DFT results

With MACE-MPA-0 (machine-learned potential), we obtain for BaAl2HfO6 (R32, #155) (at p = 6 GPa) a volume of 11 A^3/atom.

Calculations on AlZrN2 (P-3m1, #164) with GGA-PBE (remark: doubtful: it includes the strain energy of another functional's geometry) yield a formation energy from the elements of -1.1 eV atom⁻¹.

With GGA-PBE, we obtain for ZrW2Mo (P2/m, #10) a volume of 17 A^3/atom.

As measured, NiAs2 (Pnnm) has a volume of 16.29 Å³/atom (diffraction). Calculations on rammelsbergite (NiAs2) (Pnnm) with GGA-PBEsol yield a volume of 16 A^3/atom.

With PET-OMAD-S (machine-learned potential), we obtain for AuGaSe2 (P3m1) a volume of 25 A^3/atom.

Calculations on nickel bismuthide (Fm-3m, #225) (constrained to the CuBi lattice) with r²SCAN yield a net magnetic moment μ of 0.0 μB per atom.

Calculations on Ge2NCl (Pmn2_1, #31) with GLLB-SC yield a m_h* (harmonic average over directions) of 0.772 m_e.

With MACE-MPA-0 (machine-learned potential), we obtain for RuCu9Al2 (P-3m1) (at 2.5 GPa) a volume of 12 A^3/atom.

Calculations on NiAs-type titanium(II) sulfide (+1.6% axial strain in the [0001] direction) with GGA-PBEsol yield an electronic density of states near the Fermi level (within about 0.2 eV) of 0.506 states/eV per atom, a ΔE vs. the undeformed cell of 2.419 meV atom⁻¹ and a tension-positive uniaxial stress of 4.104 GPa.

Calculations on a freestanding sheet of carbon (uniaxial strain ε_yy = -1%, y in-plane and ⊥ shortest lattice vector) with GGA-PBE yield a z_max − z_min of the atomic positions of 0.000 Å.

With DFT-LDA, we obtain for ZnGaAlO4 (Imma, #74) (+3% equibiaxial strain in (100)) a volume of 10 A^3/atom.

With BLYP, we obtain for ZrNbTi2Si4 (Pmm2) an electronic density of states near the Fermi level (within about 0.2 eV) of 0.591 states/eV per atom.

In the lab, SiC (P63mc) shows an electron mass of 0.69 m_e (6H). Calculations on 6H-SiC (P63mc) with GFN1-xTB (tight binding) yield an electron effective mass m* of 0.61 m_e.

Calculations on Si2SeCTe5 (P3m1, #156) with r²SCAN (remark: doubtful: it includes the strain energy of another functional's geometry) yield a formation energy from the elements of 0.6 eV atom⁻¹.

With r²SCAN, we obtain for NbSn2 (Fddd) (-1.2% uniaxial strain along [001]) an electronic density of states near the Fermi level (within about 0.4 eV) of 0.477 states/eV per atom.

With GGA-PBE, we obtain for YTaO4 (P21) (+3.38% shear strain between [001] and [010]) a m_h* (harmonic average over directions) of 1.905 m_e, a ΔE vs. the undeformed cell of 3.026 meV atom⁻¹ and a shear stress σ_s of 2.357 GPa.